Computed values

crystal & space group & case & experiment & method & remark & result \\
\hline
ZrTiHf$_2$O$_8$ & #71 & - & - & G0W0+BSE & - & binding energy of the lowest direct exciton 0.684 eV; refractive index at 589 nm with excitons 2.215 \\
TiMoC2 & R3m & - & - & mBEEF & - & volume 10 Å³/atom \\
Ba$_2$IrO$_4$ & #139 & ε$_{biax}$ = -1% in the (110) plane & - & HSE06 & - & density of states within about 0.2 eV of the Fermi level 0.389 states/eV per atom; energy relative to the unstrained cell 2.058 meV/atom; mean in-plane stress, positive in tension -2.265 GPa \\
Zn$_2$SiSeS$_3$ & #1 & - & - & r2SCAN & - & energy of formation -0.8 eV/atom \\
ZrTiSi2 & P21/m & - & - & r2SCAN & - & electron-phonon coupling constant λ 0.139; electrons' mean free path at 300 K 14.89 nm \\
Sr$_6$SiGeO$_2$ & #44 & - & - & HSE06 & - & mean distance from Ge to its 12 nearest neighbours 3.575 Å \\
Cr$_4$N & #65 & - & - & AM05 & - & volume 10 Å³/atom \\
CdNSe$_3$ & #148 & - & - & TASK & - & computed band gap 0.0 eV \\
Ba2SrPbPt2O6 & Cm & +1.6% biaxial strain in the (010) plane, other dimensions held & - & r2SCAN & - & energy relative to the unstrained cell 5.376 meV/atom; mean in-plane stress, positive in tension 3.064 GPa \\
BaRhCu$_2$ & #160 & - & - & r2SCAN & - & phonon-limited resistivity at 300 K 12 μΩ cm \\
CaWS$_4$ & #88 & - & - & optB88-vdW & - & hole mass (harmonic mean over directions) 1.273 m_e \\
cubic perovskite strontium metasilicate & - & - & SrSiO3 (C2/c): volume 14.87 Å³/atom (293 K, diffraction) & PET-OMat-S (machine-learned potential) & - & volume 10 Å³/atom \\
Co$_2$C (dicobalt carbide) & #58 & - & - & PBEsol+SOC & - & density of states within about 0.2 eV of the Fermi level 0.948 states/eV per atom \\
Hf$_2$RuN$_3$ & #71 & - & - & r2SCAN+SOC & - & density of states within about 0.2 eV of the Fermi level 0.228 states/eV per atom \\
ordered Sn$_{0.5}$Si$_{0.5}$O$_2$ & #65 & - & - & LDA & - & elastic Debye temperature 736.1 K \\
cubic double perovskite Sr$_2$MnTeO$_6$ & - & - & - & PET-OMat-S (machine-learned potential) & not the ground state & lowest optical phonon at the zone centre (negative if imaginary) -140.3 cm⁻¹ \\